According to GGA-PBEsol, the (101̄0) face of hexagonal MgScNi intermetallic (space group P6̄2m, hexagonal) (12.1 Å thick layer) has a near-Fermi-level density of states (DOS, window half-width ≈ 0.2 eV) of 0.854 states/eV per atom.
At the TASK level, the (010) face of monoclinic Mg₂CdTe₃ (magnesium cadmium telluride) (space group Cc, monoclinic) (6.8 Å thick layer) shows an ionization potential of 5.94 eV.
At the HSE06 level, orthorhombic Sr₄BiSbO (space group Cmcm, orthorhombic) (remark: doubtful: it includes the strain energy of another functional's geometry) shows a Sr₄Bi₂O–Sr₄Sb₂O mixing energy (I4/mmm endmembers as reference) of 0.305 meV atom⁻¹.
According to HSE12, monoclinic Cu₄SnSiS₆ (space group Cm, monoclinic) has a mean atomic volume of 19.1 Å3/atom.
According to LDA, a silicon substitutional on germanium (SiGe) in tetragonal Mg₂AgGeTe₄ (space group I4̄2m, tetragonal) (1 out of 5) has a near-Fermi-level density of states (DOS, window half-width ≈ 0.4 eV) of 0.249 states/eV per atom.
At the GGA-PBEsol level, the (010) face of monoclinic Ga₂AlNAs₂ (space group Cm, monoclinic) (5.6 Å thick layer) shows a computed minimum direct band gap of 0.813 eV.
At the HSE06 level, the (101) surface of LuAu4 (space group I4/m) (10.5 Å film) (remark: doubtful: it includes the strain energy of another functional's geometry) shows a surface energy of 1.31 J/m2.
At the GGA-PBEsol level, the (111) face of bcc strontium (13.5 Å thick layer) shows a vacuum work function of 2.50 eV. When Sr (phase not stated) is measured, the work function is 2.59 eV (polycrystal, less well substantiated, thermionic).
According to optB88-vdW, Ta3Re3S11Cl (space group P1) (middle pair) (remark: doubtful: it includes the strain energy of another functional's geometry) has a defect pairing energy (negative when pairing is favourable) of 0.607 eV.
At the r²SCAN level, GeSiO4 (space group P-421m) shows a cell parameter a of 4.295 Å, a unit-cell parameter c of 5.561 Å, a ρ of 5.332 g/cm3, an average nearest-neighbor distance of 1.790 Å and a smallest interatomic separation of 1.774 Å.
At the TM level, a (010)-oriented slab of Ir₂Pt intermetallic (~12 Å thick, outermost Ir replaced by Cu) shows a near-Fermi-level density of states (DOS, window half-width ≈ 0.2 eV) of 1.285 states/eV per atom.
According to HSE03, the (001) surface of NaAsS2 (space group C2/c) (13.7 Å film) has a computed minimum direct band gap of 1.681 eV. In experiments on bulk NaAsS2 (P21/c), the band gap is 2.23 eV.
According to HSE06, a thallium substitutional on indium (TlIn) (site 1 of 2) in monoclinic ThIn₂PbTe₄ (thorium indium lead telluride) (space group P2/m, monoclinic) (1 out of 8) (remark: doubtful: it includes the strain energy of another functional's geometry) has a substitutional energy of -0.42 eV.
At the r2SCAN+D3(BJ)-ATM level, O substituting for F (site 1 of 3) in CaCuF5 (space group C2/c) (10% O) (remark: not the ground state; doubtful: the run may have ended in a false, metastable or unconverged electronic or spin state) shows a total magnetization of the cell of 3 μ_B and a maximum site-projected spin moment of 1.226 μ_B.
According to HSE03, the (001) face of tetragonal ScAu₄ intermetallic (space group I4/m, tetragonal) (4.0 Å thick layer) (remark: doubtful: it includes the strain energy of another functional's geometry) has a surface energy of 1.30 J/m2.
At the GGA-PBEsol level, the (101̄0) face of rhombohedral BaCu₂Al intermetallic (space group R3̄m, rhombohedral) (7.4 Å thick layer) shows a vacuum work function of 3.45 eV.
According to GGA-PBEsol, cubic cesium hexabromouranate(IV) (space group Fm3̄m, cubic) (remark: doubtful) has a computed electronic band gap of 0.00 eV.
At the GAM level, a hafnium substitutional on yttrium (HfY) in monoclinic MgYAg₆ intermetallic (space group C2/m, monoclinic) (1 out of 4) shows a near-Fermi-level density of states (DOS, window half-width ≈ 0.4 eV) of 0.375 states/eV per atom.
At the mBEEF level, a neutral platinum antisite on the nickel site (PtNi) in rhombohedral CoPtNiSi₃ (cobalt platinum nickel silicide) (space group R3m, rhombohedral) (24-atom supercell) shows a near-Fermi-level density of states (DOS, window half-width ≈ 0.4 eV) of 0.456 states/eV per atom.
According to SevenNet-l3i5 (machine-learned potential), monoclinic Ta₂RuSi₂ (tantalum ruthenium silicide) (space group C2/m, monoclinic) has a bulk elastic modulus of 213 GPa.
According to rMS-RPBEl, neutral interstitial titanium (Tiᵢ) in cubic Ti₄As₃ (titanium arsenide) (space group I4̄3d, cubic) (28-atom supercell) has a near-Fermi-level density of states (DOS, window half-width ≈ 0.4 eV) of 0.684 states/eV per atom.
According to r²SCAN, tetragonal CuFeCo₄Se₈ (copper iron cobalt selenide) (space group I4̄m2, tetragonal) (remark: not the ground state; doubtful) has a near-Fermi-level density of states (DOS, window half-width ≈ 0.4 eV) of 0.358 states/eV per atom and a degree of spin polarisation around EF of -12.59 %.
According to r²SCAN, the (110) surface of YAuCuIn (space group F-43m) (4.8 Å film) has a near-Fermi-level density of states (DOS, window half-width ≈ 0.2 eV) of 0.466 states/eV per atom.
At the HSE06 level, a neutral Sc vacancy (4-fold site) in Sc6RuCo (space group I4/mmm) (32-atom cell) (remark: doubtful) shows a total magnetization of the cell of 9.273 μ_B.
At the SevenNet-l3i5 (machine-learned potential) level, an indium substitutional on gallium (InGa) in hexagonal LaCo₃Ga₂ intermetallic (space group P6/mmm, hexagonal) (1 out of 12) shows a substitutional energy of 0.99 eV.
At the r²SCAN level, a tin substitutional on arsenic (SnAs) in tetragonal K₂CaMgAs₂ (potassium calcium magnesium arsenide) (space group P4̄m2, tetragonal) (1 out of 8) shows a cell parameter a of 4.828 Å, a unit-cell parameter c of 7.904 Å, a mean dopant–neighbour distance over the 4 closest atoms of 3.055 Å and a volumetric strain based on volume per atom of 2.926 %.
According to r2SCAN+rVV10, the (110) surface of MgZrN2 (space group I41/amd) (4.7 Å film) has a surface energy of 3.28 J/m2.
According to r²SCAN, the (100) face of tetragonal Nb₂Rh intermetallic (space group I4/mcm, tetragonal) (12.4 Å thick layer) has an average nearest-neighbor distance of 2.624 Å, a film thickness (nucleus to nucleus) of 10.63 Å and a smallest interatomic separation of 2.553 Å.
At the BEEF-vdW level, an aluminum substitutional on iron (AlFe) in cubic ScMnFe₄ intermetallic (space group F4̄3m, cubic) (1 out of 16) (remark: doubtful: it includes the strain energy of another functional's geometry) shows a substitutional energy of -0.65 eV.
According to DD-r2SCANH, rhombohedral Cs₂Rb₂HgBi₂ intermetallic (space group R3̄m, rhombohedral) has a computed largest gap near EF of 1.397 eV and a computed gap between the highest occupied and lowest unoccupied levels of 1.397 eV.
According to r2SCAN+rVV10, tetragonal KNa₂VO₄ (potassium sodium vanadium oxide) (space group I4̄2m, tetragonal) (remark: doubtful) has a reciprocal of the direction-averaged inverse hole effective mass of 3.499 m₀.
At the r²SCAN level, GaAl5N3As3 (space group P1) shows a cell parameter a of 3.343 Å, a b-axis lattice constant of 5.189 Å and a unit-cell parameter c of 10.91 Å.